First-principles data

NaCl-type YbS | DFT-r2SCAN | lattice constant a 5.587 Å; vs measured: a = 5.691 Å
lorándite TlAsS2 | r2SCAN0 | lattice constant a 6.234 Å | lattice constant b 11.428 Å | lattice constant c 12.637 Å | cell angle β 104.49 degrees
EuSe2 (space group I4/mcm) | AM05 | lattice constant a 6.255 Å | lattice constant c 7.534 Å; vs measured: a = 6.396, c = 7.859 Å (tetragonal, single crystal, 273 K, single-crystal X-ray diffraction)
Ru4LaSb12 (space group Im-3) | DFT-r2SCAN | lattice constant a 9.341 Å; vs measured: a = 9.278 Å (filled skutterudite)